Compound & Symmetry & System & Theory & Result & expt. \\
\hline
ScInN2 & Pmm2 & - & HISS & calculated smallest valence-to-conduction band gap at the same k-point 3.240 eV & - \\
InGeS3 & C2/m, #12 & - & HISS & calculated smallest valence-to-conduction band gap at the same k-point 2.111 eV & - \\
LiMgTlO3 & Imm2, #44 & - & DFT-LDA & calculated smallest valence-to-conduction band gap at the same k-point 1.411 eV & - \\
Ga2AlBP4 & P-42m & on the lattice of Ga2AlBAs4 & HSE & calculated smallest valence-to-conduction band gap at the same k-point 2.018 eV & - \\
ScGaAl2N4 & P3m1, #156 & - & Hartree-Fock & calculated smallest valence-to-conduction band gap at the same k-point 11.60 eV & - \\
MgCd2Zn2Se5 & Imm2 & on the lattice of MgCd2Zn2S5 & HISS & calculated smallest valence-to-conduction band gap at the same k-point 3.005 eV & - \\
PbCdSnS3 & P3m1, #156 & - & HSE & calculated smallest valence-to-conduction band gap at the same k-point 0.842 eV & - \\
Rb2BiSbO4 & C2, #5 & +3% uniaxial strain along [100] & RS-DDH+SOC & calculated smallest valence-to-conduction band gap at the same k-point 3.806 eV & - \\
SrO & P42/mnm, #136 & - & HSE & calculated smallest valence-to-conduction band gap at the same k-point 3.627 eV & SrO (NaCl type, Fm-3m): smallest direct gap = 5.79 eV (single crystal, 2 K, direct gap at X point) \\
Cs6OTe2 & Fm-3m, #225 & - & HSE & calculated smallest valence-to-conduction band gap at the same k-point 2.360 eV; harmonic average of the effective mass of holes over crystal directions 0.649 m₀ & - \\
SnHfSiGeO7 & P1, #1 & -3.6% uniaxial strain along [001], other dimensions held & sX-LDA & calculated smallest valence-to-conduction band gap at the same k-point 3.850 eV & - \\
Ba3Sc3Ge2SbO14 & P321, #150 & - & HSE & calculated smallest valence-to-conduction band gap at the same k-point 5.321 eV & - \\
CdHe2TiF6 & Fm-3m, #225 & - & r2SCAN0 & calculated smallest valence-to-conduction band gap at the same k-point 8.128 eV & - \\
BaCaCdO3 & Cmcm, #63 & - & r2SCAN0 & calculated smallest valence-to-conduction band gap at the same k-point 4.490 eV & - \\
tetragonal scheelite BiVO4 & - & - & SG4 & calculated smallest valence-to-conduction band gap at the same k-point 2.134 eV & - \\
Li2GeSSe2 & Cmc21 & - & GGA-PBEsol & calculated smallest valence-to-conduction band gap at the same k-point 1.884 eV & - \\
NaLi2SbBr6 & R-3 & - & DFT-LDA & calculated smallest valence-to-conduction band gap at the same k-point 2.973 eV & - \\
SiO2 & Cc, #9 & +1.6% biaxial strain in the (010) plane & GGA-PBEsol & calculated smallest valence-to-conduction band gap at the same k-point 5.562 eV & unstrained SiO2 (P42/mnm): optical gap = 8.75 eV (single crystal, 290 K, optical absorption threshold) \\
NbCoPb & F-43m, #216 & - & DD-PBE0 & calculated smallest valence-to-conduction band gap at the same k-point 1.389 eV & - \\
B4PAsSb2 & Amm2, #38 & +1.5% biaxial strain in the (010) plane, other dimensions held & MS2 & calculated smallest valence-to-conduction band gap at the same k-point 0.993 eV & - \\
BaYSe2F & P4/mmm, #123 & - & GGA-PBEsol & calculated smallest valence-to-conduction band gap at the same k-point 1.701 eV & - \\
ScTaO4 & C2/c, #15 & on the lattice of YTaO4 & r²SCAN & calculated smallest valence-to-conduction band gap at the same k-point 4.228 eV & - \\
Cd6S5Se & R3m, #160 & - & r2SCAN+D3(BJ)-ATM & calculated smallest valence-to-conduction band gap at the same k-point 1.217 eV & - \\
NaAgTe & P63/mmc & - & HSE & calculated smallest valence-to-conduction band gap at the same k-point 1.148 eV & - \\
Rb2HfF4Cl2 & C2/m, #12 & - & DD-RSH-CAM & calculated smallest valence-to-conduction band gap at the same k-point 10.14 eV & - \\
Ba3SiO5 & P-43m, #215 & - & GW (G0W0@HSE06) & calculated smallest valence-to-conduction band gap at the same k-point 4.912 eV & - \\
BaCdBiH & P3m1, #156 & on the lattice of BaMgBiH & GGA-PBEsol & calculated smallest valence-to-conduction band gap at the same k-point 0.487 eV & - \\
GaAl2BSb4 & Pm, #6 & - & DD-r2SCANH & calculated smallest valence-to-conduction band gap at the same k-point 0.905 eV & - \\
CsCu2Cl2I & P21/m & - & evGW@r2SCAN & calculated smallest valence-to-conduction band gap at the same k-point 4.180 eV & - \\
Ba3Sr3P3ICl2 & Cm & -3.6% biaxial strain in the (001) plane & HSE12 & calculated smallest valence-to-conduction band gap at the same k-point 2.253 eV; strain-induced change in total energy 18.49 meV per atom; ⟨σ∥⟩ (tension positive) -2.457 GPa & - \\
Ga3InP3Sb & Amm2, #38 & - & GGA-PBEsol & calculated smallest valence-to-conduction band gap at the same k-point 0.291 eV & - \\
CsRb5C2O6F2 & Pm & - & vdW-DF2 & calculated smallest valence-to-conduction band gap at the same k-point 3.082 eV & - \\